Compound	Space group	Functional	Result	experiment
thallium niobium telluride (Tl$_3$NbTe$_4$)	I$\bar{4}$3m, #217	hybrid DFT (HSE06)	calculated minimum direct band gap 1.82 eV	-
Na$_2$TeI$_2$Cl$_4$	C2/m, #12	hybrid DFT (HSE06)	calculated minimum direct band gap 2.55 eV	-
cesium tin chloride (CsSnCl$_3$)	P6$_3$/mmc, #194	hybrid DFT (HSE06)	calculated minimum direct band gap 3.69 eV	CsSnCl3 (Pm-3m): optical gap 2.83 eV (at room temperature, by diffuse reflectance, on a powder)
TlLaGeCl$_6$	P3, #143	hybrid DFT (HSE06)	calculated minimum direct band gap 4.20 eV	-
cesium silver iodide (Cs$_2$Ag$_3$I$_7$)	Pm, #6	hybrid DFT (HSE06)	calculated minimum direct band gap 1.75 eV	-
monoclinic CsCdSbSe3	Cc, monoclinic	r²SCAN+rVV10	calculated minimum direct band gap 1.59 eV	-
rubidium iridium sulfide (RbIrS$_2$)	R$\bar{3}$m, #166	hybrid DFT (HSE06)	calculated minimum direct band gap 2.48 eV	-
cadmium gold selenide (CdAu$_2$Se$_4$)	P$\bar{4}$, #81	hybrid DFT (HSE06)	calculated minimum direct band gap 1.74 eV	-
BeAlF5	Cc	r²SCAN+rVV10	calculated minimum direct band gap 9.34 eV	-
sellaite (MgF$_2$)	-	hybrid DFT (HSE06)	calculated minimum direct band gap 9.54 eV	band gap 12.4 eV (reflectance)
monoclinic Cu$_2$SiS$_3$	-	hybrid DFT (HSE06)	calculated minimum direct band gap 2.46 eV	band gap 2.56 eV (powder)
InAsF$_6$	R$\bar{3}$, #148	hybrid DFT (HSE06)	calculated minimum direct band gap 4.95 eV	-
RaTiO3	P63/mmc	hybrid DFT (HSE06)	calculated minimum direct band gap 3.33 eV; ρ$_{calc}$ 6.92 g/cm³; energy above the lowest-energy combination of other phases 90 meV/atom	-
BaCd2As2	P-3m1	DFT (r2SCAN)	calculated minimum direct band gap 0.47 eV	BaCd2As2 (CaAl2Si2-type trigonal, P-3m1): band gap 0.4 eV (ceramic, four-probe electrical resistivity versus temperature)
KLa$_2$CuTeS$_3$	Cmcm, #63	hybrid DFT (HSE06)	calculated minimum direct band gap 2.37 eV	-
Ta$_2$O$_3$F$_4$	P4/m, #83	hybrid DFT (HSE06)	calculated minimum direct band gap 5.33 eV; calculated energy gap including spin-orbit interaction 4.87 eV; ρ$_{calc}$ 5.30 g/cm³	-
elpasolite Cs$_2$KGaF$_6$	-	hybrid DFT (HSE06)	calculated minimum direct band gap 8.69 eV	-
ferroelastic Pb$_3$(PO$_4$)$_2$	-	r²SCAN+rVV10	calculated minimum direct band gap 4.21 eV	-
SnB$_2$O$_3$F$_2$	P3, #143	hybrid DFT (HSE06)	calculated minimum direct band gap 5.91 eV	-
Cs$_2$GeSbAs	Pbam, #55	hybrid DFT (HSE06)	calculated minimum direct band gap 1.43 eV	-
Li-Nb-Rh-Ga compound LiNbRhGa	F$\bar{4}$3m, #216	hybrid DFT (HSE06)	calculated minimum direct band gap 1.51 eV	-
ZnSb2	P43212	r²SCAN+rVV10	calculated minimum direct band gap 0.54 eV	-
vacancy-ordered double perovskite Rb$_2$TiCl$_6$	Fm$\bar{3}$m, #225	hybrid DFT (HSE06)	calculated minimum direct band gap 3.48 eV	-
barium sulfide (BaS)	P6$_3$/mmc, #194	hybrid DFT (HSE06)	calculated minimum direct band gap 3.16 eV	BaS (NaCl type, Fm-3m): smallest direct gap 3.94 eV (single crystal, 2 K, direct gap at X point)
sodium thallium sulfide (NaTlS$_2$)	R$\bar{3}$m, #166	hybrid DFT (HSE06)	calculated minimum direct band gap 1.72 eV	-
Tl2SiF6	Fm-3m	DFT (r2SCAN)	calculated minimum direct band gap 5.37 eV	-
matlockite (PbClF)	P4/nmm, #129	DFT (r2SCAN)	calculated minimum direct band gap 3.90 eV	band gap 5.2 eV (single crystal, reflection spectroscopy)
LaNbO4	I41/amd	DFT (r2SCAN)	calculated minimum direct band gap 4.79 eV	LaNbO4 (monoclinic fergusonite, C2/c): band gap 4.35 eV (powder, UV-vis diffuse reflectance)
Ag2PtBr6	R-3	hybrid DFT (HSE06)	calculated minimum direct band gap 2.17 eV	-
CaSnTeO$_6$	P312, #149	hybrid DFT (HSE06)	calculated minimum direct band gap 4.95 eV; ρ$_{calc}$ 5.24 g/cm³	-
BiSbO$_3$	R3m, #160	hybrid DFT (HSE06)	calculated minimum direct band gap 2.43 eV; ρ$_{calc}$ 5.54 g/cm³; energy above the lowest-energy combination of other phases 153 meV/atom	-
ZrV2O6Cl2	P-3m1	hybrid DFT (HSE06)	calculated minimum direct band gap 3.88 eV	-